First-principles data

Cd4As2I3 (Pa-3, No. 205) by r2SCAN0 → unit cell dimension a 13.096 Å [experimental value: a = 12.993 Å (diffraction)]
AlB2-type CrB2 by BLYP → unit cell dimension a 2.971 Å, cell length c 3.135 Å [experimental value: a = 2.969, c = 3.066 Å (θ, AlB2 type)]
MnTiO3-I by r²SCAN → unit cell dimension a 5.116 Å, cell length c 14.216 Å [experimental value: a = 5.14, c = 14.36 Å (E2_2 (ilmenite type))]
K2Sn2S5 (C2/c, No. 15) by rev-vdW-DF2 → unit cell dimension a 11.103 Å, b-axis lattice constant 7.728 Å, cell length c 11.655 Å, lattice angle β 107.96 degrees
CsInTe2 (C2/c, No. 15) by vdW-DF2 → unit cell dimension a 12.937 Å, b-axis lattice constant 12.936 Å, cell length c 18.683 Å, lattice angle β 99.86 degrees
cubic Laves phase LaAl2 (Fd-3m, No. 227) by RPBE → unit cell dimension a 8.213 Å [experimental value: a = 8.153 Å]
C14 YOs2 by vdW-DF3-opt2 → unit cell dimension a 5.283 Å, cell length c 8.841 Å [experimental value: a = 5.307, c = 8.786 Å (MgZn2 type (C14))]
cubic BAs by GGA-PBE → unit cell dimension a 4.806 Å [experimental value: a = 4.772 Å (zincblende)]
LiNO3 (R-3c) by r2SCANh → unit cell dimension a 4.660 Å, cell length c 14.952 Å [experimental value: a = 4.68, c = 15.23 Å (G0_1 type)]
YNiGe3 (Cmmm, No. 65) by BLYP → unit cell dimension a 4.222 Å, b-axis lattice constant 21.951 Å, cell length c 4.201 Å [experimental value: a = 4.054, b = 21.52, c = 4.062 Å (orthorhombic SmNiGe3-type, 300 K, Cmmm setting, powder x-ray diffraction with Si reference, on the paper's own axes)]
A-type Pr2O3 (P-3m1) by r2SCAN0 → unit cell dimension a 3.881 Å, cell length c 6.060 Å [experimental value: a = 3.85, c = 6 Å (powder X-ray diffraction)]
spinel ZnGa2O4 (Fd-3m, No. 227) by DFT-LDA → unit cell dimension a 8.247 Å [experimental value: a = 8.334 Å (spinel, single crystal)]